CoFe [Cmmm, #65]
functional: revPBE
net spin moment: 2.2 μ_B/atom
experiment: CoFe (Pm-3m): net moment = 2.42 μB/atom (at room temperature, by vibrating sample magnetometry, on an annealed powder)

Mn2Fe2PtNi5 [P4mm, #99], uniaxially strained by -1% along [001]
functional: GGA-PBE
net spin moment: 1.6 μ_B/atom

R-phase BiFeO3, (0001) plane strained biaxially by -4.5%
functional: SCAN
remark: not the ground state
net spin moment: 0.9 μ_B/atom
experiment: BiFeO3 (perovskite): saturation moment per atom = 0.01 μB (in a saturating field, 5 K, weak ferromagnetism of canted antiferromagnet, epitaxial film, SQUID magnetometry)

Mn2SO4 [P2/c, #13]
functional: GGA-PBEsol
net spin moment: 1.4 μ_B/atom

FeCuIr4Se8 [F-43m], +1% uniaxial strain along [001]
functional: GGA-PBE
remark: not the ground state
net spin moment: 0.3 μ_B/atom

MnHfO2Br2 [Pmm2], +3.6% uniaxial strain along [010]
functional: rev-vdW-DF2
net spin moment: 0.0 μ_B/atom

α-NaMnO2
functional: GGA-PBEsol
net spin moment: 0.0 μ_B/atom

HgCoO2 [Pna21]
functional: r²SCAN
net spin moment: 0.0 μ_B/atom

Fe [I4/mmm, #139], +2.25% shear, axes [100] and [001]
functional: GGA-PBEsol
net spin moment: 0.0 μ_B/atom
experiment: Fe (bct, I4/mmm): saturation moment per atom = 2.2 μB (40 K, 0.8 nm film on MgO(001), Au capped, polarised neutron reflection)

CrTiCN [R3m, #160], same cell size and shape as VTiCN
functional: GGA-PBEsol
remark: doubtful
net spin moment: 0.4 μ_B/atom

Ta2Co12P7 [P-6, #174]
functional: GGA-PBEsol
net spin moment: 0.1 μ_B/atom

MnFe2 [Fmmm, #69]
functional: GGA-PBE
net spin moment: 1.7 μ_B/atom